Computed values

At the r2SCAN+rVV10 level, Ge₅SbTe₄ (space group I4/mmm) shows a net magnetization of 0.0 μB per atom.
According to r2SCAN+rVV10, Mg3Sb2 (space group P213) has a cell volume per atom of 29 Å³ per atom. In the lab, Mg3Sb2 (P-3m1) shows a volume of 26.18 Å³/atom (diffraction).
According to Boltzmann equation in r2SCAN, half-Heusler CoHfSb (temperature: 300) has a r2SCAN direction-averaged lattice thermal conductivity κ_L at room temperature of 22.3 W/m-K, a 300 K lattice thermal conductivity (LTC) in the lowest-κ direction from r2SCAN Boltzmann transport calculations of 22.25 W/m-K, a κ_ph anisotropy ratio (max/min, 300 K, r2SCAN-BTE) of 1.00, an average relative linewidth ⟨Γ/ω⟩ at room temperature from the r2SCAN phonon Boltzmann equation of 0.49 % and a relative coherence contribution to the lattice thermal conductivity at room temperature (BTE, r2SCAN) of 0.30 %. In the lab, CoHfSb (F-43m) shows a thermal conductivity of 17 W/(m K) (300 K).
According to r2SCAN's bands fitted to HSE06's (with spin-orbit coupling), AgCdAuGeTe4 (space group I-4) (temperature: 300, bands: hse06, doping: 20) has an E_g used (HSE06+SOC, < 0 for band overlap) of 0.01 eV.